Calculated properties

With DFT (r2SCAN), we obtain for Tl2MoO6 [P321, no. 150] a mean atomic volume of 13.2 Å³/atom.
Calculations on tetragonal Fe2As with OFR2 yield a mean atomic volume of 13.0 Å³/atom. In the lab, Fe2As (P4/nmm) shows a volume of 13.10 Å³/atom (diffraction).
Calculations on Ti3Mn5Al [C2/m, no. 12] with DFT (r2SCAN) yield a mean atomic volume of 14.4 Å³/atom.
Calculations on Co3GaGe2 [P6/mmm, no. 191] with DFT (r2SCAN) yield a mean atomic volume of 13.7 Å³/atom.
With DFT (r2SCAN), we obtain for La2Pa2O7 [Fd-3m, no. 227] a mean atomic volume of 15.6 Å³/atom.
With DFT (r2SCAN), we obtain for Zr3MoN6 [Ibca, no. 73] a mean atomic volume of 12.5 Å³/atom.
Calculations on ZrZnBi2 [P6mm, no. 183] with r2SCAN+rVV10 yield a mean atomic volume of 26.5 Å³/atom.
With r2SCAN+rVV10, we obtain for ScInSe3 [I41/amd, no. 141] a mean atomic volume of 26.4 Å³/atom.
Calculations on AgNbS2 [P63/mmc, no. 194] (spin polarisation off) with r2SCAN+rVV10 yield a mean atomic volume of 18.9 Å³/atom.
With DFT (r2SCAN), we obtain for KMnO2 [I-42d] a mean atomic volume of 14.5 Å³/atom.
With DFT (r2SCAN), we obtain for LaMo3N5 [Cmcm, no. 63] a mean atomic volume of 11.4 Å³/atom.
Calculations on Na4RuO5 [C2, no. 5] with DFT (r2SCAN) yield a mean atomic volume of 12.6 Å³/atom.
With DFT (r2SCAN), we obtain for La2AlCr2N5 [P-1] a mean atomic volume of 13.3 Å³/atom.
Calculations on Zr2CrAg [P4/nmm, no. 129] (spin polarisation off) with DFT (r2SCAN) yield a mean atomic volume of 18.2 Å³/atom.
Calculations on GeS2 [I41, no. 80] with hybrid DFT (HSE06) yield a mean atomic volume of 60.7 Å³/atom. Experimentally, GeS2 (I-42d) has a volume of 22.88 Å³/atom (diffraction).
Calculations on Cs3RbAu4 [P-3m1] with DFT (r2SCAN) yield a mean atomic volume of 46.2 Å³/atom.